First-principles data

TaVAl6 in P4/mmm by r²SCAN -> total magnetic moment per atom 0.0 Bohr magnetons per atom
Chevrel-phase NaMo6Se8 by r²SCAN -> α_sol (flat surface) 64 %, visible light transmission (VLT) at 200 nm film thickness 0.0 %, ωp,mid/ωp,max (principal values) 1, reflectivity R(λ = 555 nm) 41 %, plasmonic figure of merit −ε′/ε″ at 555 nm 0.00, variation of reflectance R with polarisation at 555 nm 0 points
Ti2W4Tc in I4/mmm, tetragonal by r²SCAN -> total magnetic moment per atom 0.0 Bohr magnetons per atom
Th2GeN2Se2 in R-3m, rhombohedral by r²SCAN -> low-frequency dielectric constant 62
tricalcium diantimonide in P-3m1, trigonal by r²SCAN -> me* 0.72 mₑ
LiYO2 in P-4n2, tetragonal by r²SCAN -> volume 12 Å³ per atom [measured: LiYO2 (P21/c): volume = 12.87 Å³/atom (diffraction)]
tantalum dioxide bromide in Cmcm, orthorhombic by r2SCAN+rVV10 -> energy above the convex hull of competing phases -15 meV per atom
MoAs2Te2 in P3m1, trigonal by HSE06 -> calculated direct gap Eg^dir 1.49 eV, mass density 5.73 g/cc, energy above the convex hull of competing phases 2 meV per atom
cotunnite-type strontium dichloride, gap: HSE06, wavelength: 589, thickness: 500 by r2SCAN+rVV10 with independent particles and HSE06's gap, at 589 nm -> refractive index n at 589 nm (below the direct band gap) 1.79, birefringence at 589 nm (if below the direct band gap) 0.007
potassium tin tribromide in R3c, rhombohedral by r2SCAN+rVV10 -> frequency of the lowest Γ-point optical mode 36 cm^-1, maximum phonon frequency ω_max at Γ (with NAC) 176 cm^-1, average frequency ω_avg of the polar lattice vibrations 61 cm^-1
LaIrSi2 in Cmcm, orthorhombic by r²SCAN -> r2SCAN resistivity of a square wire of width 8 nm at 300 K 30.3 μΩ·cm
scandium oxide chloride in Pmmn, orthorhombic, temperature: 600, doping: 21 by a relaxation time of 10 fs in r2SCAN with spin-orbit coupling -> doping-optimized n-type power factor at 600 K for a 10 fs scattering time 36.0 μW/(cm K²), maximum p-type power factor at 600 K (τ = 10 fs) 43.8 μW/(cm K²)
RbYRh4O8 in P-1, triclinic, temperature: 300 by Boltzmann equation in PET-MAD, on a structure that the potential relaxed and DFT didn't -> mean lattice thermal conductivity κL at 300 K (BTE, machine learning potential) 7.05 W/m·K, MLIP-BTE lattice thermal conductivity κL in the best-conducting direction at 300 K 11.34 W/m·K, lattice contribution to the thermal conductivity at 300 K, minimized over direction (Boltzmann equation, ML interatomic potential) 1.28 W/m·K, κph anisotropy ratio (max/min, 300 K, MLFF + BTE) 8.86, isotopically pure mean κL at 300 K (MLIP, BTE) 7.07 W/m·K, average fractional linewidth Γ/ω at T = 300 K from the phonon BTE with an ML potential 0.9 %
BaHf4Se8 in R-3m, rhombohedral by r²SCAN -> total magnetic moment per atom 0.0 Bohr magnetons per atom
GaAl6 in R-3m, rhombohedral by r²SCAN -> formation energy 0.0 eV/atom
KTlWO4 in C2/m, monoclinic by r2SCAN+rVV10 -> formation energy -2.1 eV/atom
Sr4Pt4SiP3 in R3, rhombohedral by r²SCAN -> lowest principal value of ρe-ph at 300 K from the r2SCAN functional 198.47 μΩ·cm, resistivity ratio of the least conductive to the most conductive direction at the r2SCAN level 1.14, electrical resistivity due to phonon scattering at 77 K, calculated with Ziman's formula and the r2SCAN functional 31.62 μΩ·cm, temperature coefficient of the phonon-limited resistivity at 300 K in r2SCAN 0.372 % per K, Drude relaxation time at 300 K (r2SCAN) 5.8 fs, plasma energy ħω_p (r2SCAN) 2.02 eV
ScHfN2 in R-3m, rhombohedral, wavelength: 633, thickness: 10 by PBEsol -> redness (a*) 33, color coordinate b* 58, CIELAB chroma C*ab 67, α_sol (flat surface) 29 %, visible light transmission (VLT) at 10 nm film thickness 91 %, width of the spectral range with hyperbolic behavior 0.00 eV
BaPbAlTaO6 in F-43m, cubic by r²SCAN -> formation energy -2.9 eV/atom
boron nitride in R-3m, rhombohedral by HSE06 -> calculated energy gap 5.3 eV [measured: BN (phase not stated): band gap = 5.9 eV (298 K)]
MgPdH in P4/mmm, tetragonal by r²SCAN -> formation energy -0.5 eV/atom
Sr3SnGeN2 in P21/m, monoclinic by PBEsol -> mass density 4.95 g/cc, density of states at the Fermi level 0.21 per eV per atom
tellurantimony (diantimony tritelluride) by r2SCAN+D4 -> total magnetic moment per atom 0.0 Bohr magnetons per atom
VWRe in P4mm by r²SCAN -> mass density 16.03 g/cc, cohesion energy 6.97 eV/atom, density of states at the Fermi level 0.507 per eV per atom